crystal & symmetry & method & remark & result & observed \\
\hline
triclinic La7PmBi7IO32 & P1 & r²SCAN & 4f moments left out & magnetic moment 0.00 μB/atom & - \\
CdMnTe2 & P-4m2 & HSE06 & - & calculated band gap 2.47 eV & CdMnTe2 (alloy, F-43m): band gap 2.1 eV (293 K, optical absorption edge) \\